2H-SnS2 by PBE+D3(BJ) -> elastic tensor component C33 30.98 GPa, elastic tensor component C44 11.48 GPa, Poisson's ratio (Hill) 0.235; vs experimental value: C33 = 39 GPa (2H (also labelled 1T), trigonal berndtite, single crystal, 295 K, rho*v_L^2 from time-domain Brillouin scattering velocity)
tetragonal TaF5 (space group I4/m) by PBE+D3(BJ) -> elastic tensor component C33 245.8 GPa, elastic tensor component C44 12.31 GPa, Poisson's ratio (Hill) 0.200
rhombohedral ZnCdTe2 (space group R3m) by DFT-PBE -> elastic tensor component C33 71.80 GPa, elastic tensor component C44 14.91 GPa, Poisson's ratio (Hill) 0.309, longitudinal sound speed in the polycrystalline material 3.325 km s⁻¹, polycrystalline transverse sound velocity 1.749 km s⁻¹, Debye temperature from elastic wave velocities 181.9 K
rutile HfO2 (space group P42/mnm) by AM05 -> elastic tensor component C33 482.8 GPa, elastic tensor component C44 105.7 GPa, Poisson's ratio (Hill) 0.297; vs experimental value: HfO2 (phase not stated): Poisson's ratio = 0.25 (bulk value)